Calculated properties

rev-vdW-DF2 predicts that LaRhF₆ (R-3) (remark: doubtful: it relaxed to a cell whose proportions differ from the given one's by over 8%) has a formation energy of -2.8 eV per atom.
DFT (PBEsol) predicts that ottemannite (Sn2S3) (Pnma) (+1.5% uniaxial strain along [010]) has a lowest optical phonon at the zone centre (negative if imaginary) of 32.04 cm⁻¹.
DFT (PBEsol) predicts that Ga3NP2 (Imm2) has a volume of 17 Å³ per atom.
hybrid DFT (HSE06) gives Hg₂SnGeP₄ (I-4) a calculated band gap of 0.6 eV.
DFT (PBEsol) predicts that HfCuAg (I4mm) (with the lattice vectors of HfAuAg) has a resistivity times mean free path, ρλ (in the basal plane) of 17.61 10⁻¹⁶ Ω m² and a resistivity times mean free path, ρλ (along c) of 46.96 10⁻¹⁶ Ω m².
MACE-MPA-0 (machine-learned potential) gives LiAgB2S4 (I-4) a volume of 15 Å³ per atom.
hybrid DFT (HSE06) gives MgBi₂O₆ (P4₂/mnm) (under biaxial strain of +0.5% in the (001) plane) a calculated smallest direct gap of 1.194 eV, an energy relative to the unstrained cell of 0.431 meV/atom and a mean in-plane stress, positive in tension of 1.119 GPa. Measurements on unstrained MgBi2O6 (trirutile, P42/mnm) find a band gap of 1.66 eV (powder, UV-Vis diffuse reflectance).
DFT (r2SCAN) predicts that MgCdO2 (R-3m) (+0.8% biaxial strain in the (0001) plane) has a volume of 11 Å³ per atom.
DFT (PBEsol) gives TlIn₃H₄Te₄ (P1) a hole mass (harmonic mean over directions) of 2.566 m_e.
r2SCAN+D3(BJ)-ATM gives CaCuF₆ (R-3) (under biaxial strain of -1.6% in the (0001) plane) a net magnetic moment of 0.1 μB per atom.
DFT (PBEsol) gives LiCaAs (P4/nmm) a lowest optical phonon at the zone centre (negative if imaginary) of -136.9 cm⁻¹, a mean electronic relative permittivity of 7.193 and a long-wavelength refractive index (mean over directions) of 2.682.
rVV10 predicts that TlGaSSe (C2/m) (+3% uniaxial strain along [100], other dimensions held) has a lowest optical phonon at the zone centre (negative if imaginary) of 25.90 cm⁻¹.
HISS+SOC gives RbK₄CuO₂S (P4/mmm) a calculated band gap of 3.2 eV.
PBEsol+D3 gives 2H-SiC (P6₃mc) (-0.5% uniaxial strain parallel to [11-20]) an energy relative to the unstrained cell of 0.483 meV/atom and a uniaxial stress, positive in tension of -2.421 GPa.
MS-PBEl gives W2AuPd3 (Pmm2) (+0.8% uniaxial strain along [001]) a volume of 15 Å³ per atom.
DFT (r2SCAN) gives Ba₄Si₂Se₇S (Pm) a formation energy of -1.7 eV per atom.